Computed values

Measurements on undoped ZrO2 (tetragonal, P42/nmc) find a band gap of 5.8 eV. A substitutional Mo impurity at the Zr site (MoZr) in tetragonal ZrO$_{2}$ (substituted fraction x = 1/8) was studied in DSH, where its calculated largest E$_{g}$ near the Fermi energy equals 4.578 eV, its calculated HOMO-LUMO gap equals 4.578 eV, its net spin magnetization integrated over the cell equals 2 μB and its maximum atom-resolved spin moment equals 1.757 μB.
A neutral Hg vacancy defect (VHg) (next to 3 S and 1 Se) in Hg$_{3}$S$_{2}$Se [Cm, no. 8] (36-atom simulation cell) was studied in HSE06 hybrid DFT, where its calculated largest E$_{g}$ near the Fermi energy equals 0.493 eV and its calculated HOMO-LUMO gap equals 0.000 eV.
Ca$_{2}$LaTaN$_{4}$ [Pmn2$_{1}$, no. 31] was studied in HSE06 hybrid DFT, where its calculated largest E$_{g}$ near the Fermi energy equals 3.193 eV and its calculated HOMO-LUMO gap equals 3.193 eV.
In substituting for Zn (next to 1 Se and 3 Te) in HgZn3SeTe3 [Amm2] (1 in 12) was studied in HSE06 hybrid DFT, where its calculated largest E$_{g}$ near the Fermi energy equals 0.647 eV and its calculated HOMO-LUMO gap equals 0.000 eV.
Within r2SCAN meta-GGA, Pb2CdSe2Te [P-3m1] is found to have a calculated largest E$_{g}$ near the Fermi energy of 0.737 eV and a calculated HOMO-LUMO gap of 0.737 eV.
A neutral Nb vacancy defect (VNb) (site 2 of 2) in MgZrNb$_{2}$O$_{8}$ [P2, no. 3] (48-atom simulation cell) was studied in r2SCAN meta-GGA (remark: doubtful), where its calculated largest E$_{g}$ near the Fermi energy equals 2.041 eV.
Within PBEsol+D3(BJ), GaAl$_{5}$PAs$_{5}$ [Pmm2, no. 25] is found to have a calculated largest E$_{g}$ near the Fermi energy of 1.280 eV and a calculated HOMO-LUMO gap of 1.280 eV.
Within HSE06 hybrid DFT, the neutral O self-interstitial (O$_{\mathrm{i}}$) in LaBiO$_{3}$ [P2$_{1}$/c, no. 14] (40-atom simulation cell) is found to have a calculated largest E$_{g}$ near the Fermi energy of 2.630 eV and a calculated HOMO-LUMO gap of 0.596 eV.
Within DD-PBE0, Ba$_{3}$ZrTi$_{2}$O$_{9}$ [Amm2, no. 38] is found to have a calculated largest E$_{g}$ near the Fermi energy of 4.524 eV and a calculated HOMO-LUMO gap of 4.524 eV.
Within r2SCAN meta-GGA, LuCd$_{8}$S$_{9}$ [Cm, no. 8] (near configuration) is found to have a calculated largest E$_{g}$ near the Fermi energy of 1.786 eV and a calculated HOMO-LUMO gap of 0.000 eV.
Within DFT (PBEsol), Al$_{2}$PN [Cm, no. 8] is found to have a calculated largest E$_{g}$ near the Fermi energy of 2.063 eV and a calculated HOMO-LUMO gap of 2.063 eV.
When undoped Cu2HgSnS4 (I-42m) is measured, the band gap is 0.9 eV (powder, diffuse reflectance). Within HSE06 hybrid DFT, a substitutional Cd impurity at the Cu site (CdCu) in Cu$_{2}$HgSnS$_{4}$ [I$\bar{4}$2m, no. 121] (12.5% Cd substitution) is found to have a calculated largest E$_{g}$ near the Fermi energy of 0.559 eV and a calculated HOMO-LUMO gap of 0.000 eV.
As measured, MgGeN2 (Pna21) has a band gap of 4.28 eV (film, optical transmittance). orthorhombic MgGeN$_{2}$ was studied in DSH, where its calculated largest E$_{g}$ near the Fermi energy equals 4.891 eV and its calculated HOMO-LUMO gap equals 4.891 eV.
Experimentally, U3O8 (Amm2) has a band gap of 1.89 eV (film, UV-vis spectroscopy). A substitutional Hf impurity at the U site (HfU) in hexagonal U$_{3}$O$_{8}$ (16.7% Hf substitution) was studied in HSE06 hybrid DFT (remark: doubtful), where its calculated largest E$_{g}$ near the Fermi energy equals 2.793 eV.
A substitutional Sn impurity at the Ta site (SnTa) in M'-type GdTaO$_{4}$ (substituted fraction x = 1/4) was studied in RS-DDH, where its calculated largest E$_{g}$ near the Fermi energy equals 4.983 eV, its calculated HOMO-LUMO gap equals 0.685 eV, its net spin magnetization integrated over the cell equals 27 μB and its maximum atom-resolved spin moment equals 6.936 μB.
In experiments on GeO2 (amorphous), the optical gap is 5.6 eV (absorption edge, fused glass). Within vdW-DF-cx, α-cristobalite GeO$_{2}$ [P4$_{1}$2$_{1}$2, no. 92] is found to have a calculated largest E$_{g}$ near the Fermi energy of 3.624 eV and a calculated HOMO-LUMO gap of 3.624 eV.
Within DFT (PBEsol), a substitutional Na impurity at the Sn site (NaSn) in SnSb$_{2}$Te$_{4}$ [R$\bar{3}$m, no. 166] (substituted fraction x = 1/4) is found to have a calculated largest E$_{g}$ near the Fermi energy of 0.279 eV and a calculated HOMO-LUMO gap of 0.000 eV.
Neutral interstitial O (O$_{\mathrm{i}}$) in GaB$_{2}$P$_{3}$ [Cm, no. 8] (24-atom simulation cell) was studied in PBEsol0, where its calculated largest E$_{g}$ near the Fermi energy equals 1.658 eV and its calculated HOMO-LUMO gap equals 1.658 eV.
Experimentally, undoped GeS0.5Se0.5 (alloy, Pnma) has a band gap of 1.28 eV (optical absorption). Within MS2, a substitutional Cl impurity at the S site (ClS) in ordered GeS$_{0.5}$Se$_{0.5}$ [Pmn2$_{1}$, no. 31] (25% Cl substitution) is found to have a calculated largest E$_{g}$ near the Fermi energy of 0.423 eV and a calculated HOMO-LUMO gap of 0.000 eV.
Within DFT (PBEsol), P substituting for O (site 1 of 3) in BaTiV2O8 [C2/m] (1 in 32) (remark: doubtful: the moment doesn't fit the electron count, so bands are partly filled on this k-mesh) is found to have a calculated largest E$_{g}$ near the Fermi energy of 1.110 eV and a calculated HOMO-LUMO gap of 0.000 eV.
A neutral Gd vacancy defect (VGd) (site 4 of 4) in Sr$_{3}$Gd$_{4}$O$_{9}$ [R3, no. 146] (32-atom simulation cell) was studied in HSE06 hybrid DFT, where its calculated largest E$_{g}$ near the Fermi energy equals 4.050 eV, its calculated HOMO-LUMO gap equals 0.033 eV, its net spin magnetization integrated over the cell equals 46 μB and its maximum atom-resolved spin moment equals 6.931 μB.
In the lab, SnO2 (P42/mnm) shows a band gap of 3.47 eV (298 K). tetragonal rutile SnO$_{2}$ was studied in BEEF-vdW, where its calculated largest E$_{g}$ near the Fermi energy equals 1.263 eV and its calculated HOMO-LUMO gap equals 1.263 eV.
A substitutional As impurity at the Se site (AsSe) in Bi$_{2}$S$_{2}$Se [Immm, no. 71] (11.1% As substitution) was studied in PBEsol+D3(BJ) (remark: doubtful), where its calculated largest E$_{g}$ near the Fermi energy equals 0.264 eV.
A substitutional vanadium impurity at the Mn site in ilmenite CoMnO$_{3}$ (substituted fraction x = 1/8) was studied in r2SCANh (remark: doubtful), where its calculated largest E$_{g}$ near the Fermi energy equals 1.552 eV.
Within LC-ωPBE, neutral Si on the C site (SiC) in GeSiCSn [I2$_{1}$2$_{1}$2$_{1}$, no. 24] (32-atom simulation cell) is found to have a calculated largest E$_{g}$ near the Fermi energy of 4.916 eV and a calculated HOMO-LUMO gap of 4.916 eV.
SrSe$_{2}$ [C2/c, no. 15] was studied in HSE06 hybrid DFT, where its calculated largest E$_{g}$ near the Fermi energy equals 1.505 eV and its calculated HOMO-LUMO gap equals 1.505 eV.
Within HSE06 hybrid DFT, a neutral Sc vacancy defect (VSc) (6-fold site) in CaMgSc$_{4}$O$_{8}$ [R3m, no. 160] (28-atom simulation cell) (remark: doubtful) is found to have a calculated largest E$_{g}$ near the Fermi energy of 2.939 eV, a calculated HOMO-LUMO gap of 1.613 eV, a net spin magnetization integrated over the cell of 3 μB and a maximum atom-resolved spin moment of 0.821 μB.
Within HSE06 hybrid DFT, Ba2LaTaO6 [R-3] is found to have a calculated largest E$_{g}$ near the Fermi energy of 5.140 eV and a calculated HOMO-LUMO gap of 5.140 eV.
A neutral In vacancy defect (VIn) (site 2 of 6) in In$_{3}$GaSe$_{2}$S$_{2}$ [P3m1, no. 156] (48-atom simulation cell) was studied in r2SCAN+D3(BJ) (remark: doubtful: the moment doesn't fit the electron count, so bands are partly filled on this k-mesh), where its calculated largest E$_{g}$ near the Fermi energy equals 0.604 eV and its calculated HOMO-LUMO gap equals 0.000 eV.
Within HSE06 hybrid DFT, a neutral Mn vacancy defect (VMn) in Tl$_{2}$MnSnTe$_{4}$ [I$\bar{4}$2m, no. 121] (32-atom simulation cell) (remark: not the ground state) is found to have a calculated largest E$_{g}$ near the Fermi energy of 0.736 eV, a net spin magnetization integrated over the cell of 15 μB and a maximum atom-resolved spin moment of 4.623 μB.
As measured, Y2O3 (cubic, Ia-3) has a band gap of 5.6 eV. Within DFT-LDA, A-type Y$_{2}$O$_{3}$ is found to have a calculated largest E$_{g}$ near the Fermi energy of 4.101 eV and a calculated HOMO-LUMO gap of 4.101 eV.
Within TM, Cd3HgZnS5 [P1] is found to have a calculated largest E$_{g}$ near the Fermi energy of 0.891 eV and a calculated HOMO-LUMO gap of 0.891 eV.